First-principles data

MgCd4Se2Te3 (I-4m2), (100) surface, 4.5 Å film
functional: DFT-PBEsol
electron affinity: 3.56 eV

antiperovskite AlLa3C, Sn(Al), 1 in 8
functional: revPBE+D3(BJ)
remark: doubtful: it includes the strain energy of another functional's geometry
substitutional energy: -1.91 eV

In3As2Sb (P3m1, No. 156)
functional: hybrid DFT (HSE06)
calculated E_gap (HOMO-LUMO): 0.127 eV

PdTiGe (P-62m, No. 189), Sb(Ge) (next to 6 Pd and 3 Ti), 1 in 9
functional: MS2
density of states N(E) averaged over approximately EF ± 0.4 eV: 0.566 states/eV per atom

Hf2CN (C2/m, No. 12)
functional: DFT-PBE
density of states N(E) averaged over approximately EF ± 0.2 eV: 0.231 states/eV per atom

MoSi3C4 (P3m1)
functional: GFN1-xTB (tight binding)
density of states N(E) averaged over approximately EF ± 0.4 eV: 0.427 states/eV per atom

(010)-oriented ordered Hf0.5Zr0.5O2 surface (P2_1/m, No. 11), 5.4 Å film
functional: HSE06@PBE
ionization potential (IP): 6.99 eV

(100)-oriented ScLaTe surface (P4/nmm, No. 129), 6.7 Å film
functional: DFT-PBE
γ_surf: 0.82 J/m²

ordered CdS0.5Te0.25Se0.25 (Pm, No. 6)
functional: DFT-PBEsol
conduction-band effective mass: 0.07 mₑ

Cd2PI (P3m1, No. 156)
functional: DFT-PBEsol
remark: without LO-TO splitting
highest optical phonon frequency at Γ: 300 cm⁻¹

NiPdCoFe3 (Amm2, No. 38)
functional: DFT-PBE
density of states N(E) averaged over approximately EF ± 0.2 eV: 0.869 states/eV per atom
spin polarization ratio near the Fermi energy: -65.77 %
maximum local spin moment: 2.854 Bohr magnetons

ordered Sb2Se1.5Te1.5 (Pm, No. 6), sheet, 2 layers
functional: DFT (LDA)
ionization potential (IP): 4.90 eV

PtPdSTe (Pmm2, No. 25)
functional: DFT-PBEsol
remark: doubtful
density of states N(E) averaged over approximately EF ± 0.4 eV: 0.217 states/eV per atom

(11-20)-oriented ScTlCaN2 surface (R3m, No. 160), 3.4 Å film
functional: DFT-PBEsol
electron affinity: 2.08 eV

(0001)-oriented hcp Zn surface (P6_3/mmc, No. 194), 14.8 Å film
functional: WC
density of states N(E) averaged over approximately EF ± 0.2 eV: 0.201 states/eV per atom

(11-20)-oriented ordered HgSe0.5Te0.5 surface (P3m1, No. 156), 6.9 Å film
functional: DFT-PBE
electron affinity: 4.40 eV

ordered ZnS0.5Se0.25Te0.25 (Cm, No. 8)
functional: DFT (LDA)
remark: doubtful: it includes the strain energy of another functional's geometry
E_f: -0.69 eV atom⁻¹

epsilon-InSe (P-6m2, No. 187), sheet, 2 layers
functional: PBEsol+D3(BJ)
electron affinity: 4.67 eV
experimental value: InSe (layered, R3m): electron affinity = 4.45 eV (few layers)

PdCo (R-3m, No. 166)
functional: MEAM (force field)
cell volume per atom: 13.2 A^3/atom

GaCaN (P4/nmm, No. 129), Hf(Ca), 1 in 8
functional: DFT-PBE
remark: doubtful
substitutional energy: -1.77 eV

ordered Hf0.5Ti0.5TaO4 (Cmm2, No. 35)
functional: DFT (r2SCAN)
remark: doubtful: it includes the strain energy of another functional's geometry
E_f: -3.25 eV atom⁻¹

CdZnO2 (P4/mmm)
functional: PBE+D3
density of states N(E) averaged over approximately EF ± 0.4 eV: 0.043 states/eV per atom

(10-10)-oriented InN surface, 12.4 Å film
functional: DFT-PBE
ionization potential (IP): 5.14 eV

InSc2YN4 (I-4m2, No. 119)
functional: PET-OMat-S (machine-learned potential)
remark: without LO-TO splitting
highest optical phonon frequency at Γ: 496 cm⁻¹

PbSb2Te4 (R-3m, No. 166)
functional: rev-vdW-DF2
cell length a: 4.394 angstrom
c-axis lattice parameter: 41.71 angstrom
density: 6.864 g/cm³
mean nearest-neighbour distance: 3.109 angstrom
mean layer spacing: 13.90 angstrom
experimental value: a = 4.35, c = 41.712 Å (X-ray diffraction)

ordered AlP0.5As0.5 (P-4m2, No. 115)
functional: DFT-PBEsol
cell length a: 3.941 angstrom
c-axis lattice parameter: 5.570 angstrom

Ta2PdS3Se3, sheet
functional: AM05
remark: doubtful
E_vac − EF: 5.32 eV

ordered Li4Si0.5Ge0.5O4 (Amm2, No. 38)
functional: DFT-PBEsol
E_f: -2.24 eV atom⁻¹

stishovite (SiO2), (110) facet, 5.9 Å film
functional: DFT-PBEsol
electron affinity: 4.08 eV
experimental value: SiO2 (amorphous): electron affinity = 0.9 eV (298 K)

GeIn2Te4, sheet
functional: DFT-PBEsol
density of states N(E) averaged over approximately EF ± 0.4 eV: 0.284 states/eV per atom

Ni3Ag3Al2 (Pmm2)
functional: DFT-PBEsol
density of states N(E) averaged over approximately EF ± 0.4 eV: 0.603 states/eV per atom

ordered RbAuI0.5Cl2.5 (P1, No. 1)
functional: PET-OMat-S+D3(BJ) (machine-learned potential)
Voigt–Reuss–Hill shear modulus: 5.18 GPa
E_VRH: 13.89 GPa
maximum zone-centre vibrational frequency of the computational cell: 327.6 cm⁻¹
ΔE_mix vs. C2/m RbAuI3 and C2/m RbAuCl3: -1.111 meV per atom
ν (Hill average): 0.339
longitudinal acoustic velocity (polycrystalline average): 2.143 km s⁻¹